DFT results

Task: estimate the DFT-PBEsol result for LiBiTiSnO6 [R3] (+0.75% uniaxial strain along [11-20]).
Answer: volume 11.9 Å³/atom

Q: What does DFT-PBE give for ordered Cd₀.₂₅Zn₀.₇₅S [No. 156]?
A: The calculated smallest direct gap is 1.498 eV.
Experiment gives Cd0.25Zn0.75S (alloy, P63mc) a band gap of 3.2 eV (film, optical absorption).

Q: What does DFT-r2SCAN give for Zr₅CuSn₃ [No. 193] (uniaxially strained by +1.5% along [0001])?
A: The mean transverse strain is -0.274 %.

Task: estimate the DFT-PBE result for LaLuO₃ [No. 156] (remark: doubtful).
Answer: hole mass (harmonic mean over directions) 2.168 m_e

Task: estimate the r2SCAN0 result for ordered Mg₀.₇₅Zn₀.₂₅S [No. 221] ((001) biaxial strain, ε = -2.25%) (remark: doubtful: the step to a band edge, which was taken from another method's bands, may not hold here).
Answer: calculated smallest direct gap 2.396 eV

Q: What does r2SCAN+SOC give for In5AlSb6 [Cm]?
A: The volume is 34.2 Å³/atom.

Task: estimate the optB88-vdW result for ordered In₀.₅Ga₀.₂₅Al₀.₂₅O [No. 149] (remark: doubtful: it includes the strain energy of another functional's geometry).
Answer: formation energy -2.03 eV/atom

Q: What does DFT-PBE give for fcc Pd?
A: The lattice constant a is 3.942 Å, the density is 11.54 g/cm³, the mean distance to the nearest neighbour is 2.787 Å and the shortest distance from Pd to another atom is 2.787 Å.
Experiment gives it a = 3.89 Å (fcc, 298 K) and a density of 12.02 g/cm³ (at STP).

Task: estimate the DFT-PBE result for Be₂Hf₂AlSb [No. 187] ((0001) biaxial strain, ε = +1.6%).
Answer: density of states within about 0.2 eV of the Fermi level 0.207 states/eV per atom

Task: estimate the HSE06@PBE result for Li2TaNbO6 [R-3] (at 2 GPa).
Answer: calculated band gap 4.77 eV

Q: What does revPBE give for La₅Pb₃ [No. 193]?
A: The density of states within about 0.4 eV of the Fermi level is 1.056 states/eV per atom.

Task: estimate the DFT-PBEsol result for CsLaCl₄ [No. 166] (P = 6 GPa).
Answer: lowest optical phonon at the zone centre (negative if imaginary) 51.11 cm⁻¹

Task: estimate the rev-vdW-DF2 result for NbMoSe₂Te₂ [No. 187] ((0001) biaxial strain, ε = +2%) (remark: doubtful).
Answer: energy relative to the unstrained cell 8.844 meV/atom

Q: What does PET-OMat-S (machine-learned potential) give for YScIn2N4 [Fmmm] (-1.5% uniaxial strain along [010])?
A: The energy relative to the unstrained cell is 1.881 meV/atom and the uniaxial stress, positive in tension is -3.092 GPa.

Q: What does DFT-PBE give for RhGe [P63/mmc]?
A: The density of states within about 0.2 eV of the Fermi level is 0.374 states/eV per atom, the mean Fermi velocity is 7.518 10⁵ m/s and the energy relative to the Pm-3m structure is -176.8 meV/atom.

Task: estimate the PBE+D3(BJ) result for Ga8TeSe7 [P3m1] (-0.8% biaxial strain in the (0001) plane).
Answer: hole mass (harmonic mean over directions) 0.270 m_e, energy relative to the unstrained cell 1.214 meV/atom and mean in-plane stress, positive in tension -0.879 GPa